- tetragonal BaCuSeF (#129): DFT-PBE formation energy -2.03 eV/atom
- full-Heusler Fe2VSn: DFT-PBE formation energy -0.03 eV/atom
- NaLuS2 (R-3m): DFT-HSE06 formation energy -2.01 eV/atom
- zircon-type ytterbium orthophosphate: r²SCAN, corrected for spin-orbit coupling formation energy -3.10 eV/atom [lab value: formation enthalpy -1937 kJ/mol (powder, 298 K, oxide-melt drop solution calorimetry)]
- hexagonal lutetium manganite (#185): vdW-DF3-opt2 formation energy -2.84 eV/atom
- CsPbI2Br (Pnma): r²SCAN, corrected for spin-orbit coupling formation energy -1.24 eV/atom
- alpha-manganese sulphate: r²SCAN+D4 formation energy -1.77 eV/atom [lab value: formation enthalpy -254.6 kcal/mol (298 K, evaluated from literature data)]
- filled skutterudite PrFe4P12: DFT-HSE06 formation energy -0.43 eV/atom
- table salt: PET-OMat (a learned potential that was trained on PBE), at its own relaxed structure and not DFT's formation energy -1.81 eV/atom [lab value: formation enthalpy -411.15 kJ/mol, or -2.1306 eV/atom (298.15 K)]
- CeCoIn5 (P4/mmm): PBE0 formation energy -0.35 eV/atom
- CaFe4Sb12 (Im-3): DFT-r2SCAN formation energy -0.08 eV/atom
- zinc(II) selenide: LAK formation energy -0.91 eV/atom [lab value: formation enthalpy -38 kcal/mol (298 K)]
- orthorhombic barium zinc oxysulfide (#63): r²SCANh formation energy -2.08 eV/atom
- Tl2Hg3Se4 (C2/c): r²SCAN+rVV10 formation energy -0.33 eV/atom
- bytízite (Cu3SbSe3): r²SCAN-L formation energy -0.16 eV/atom [lab value: formation enthalpy -164 kJ/mol (298 K, EMF)]
- B2 YCu: DFT-PBEsol formation energy -0.22 eV/atom [lab value: formation enthalpy -39 kJ/mol]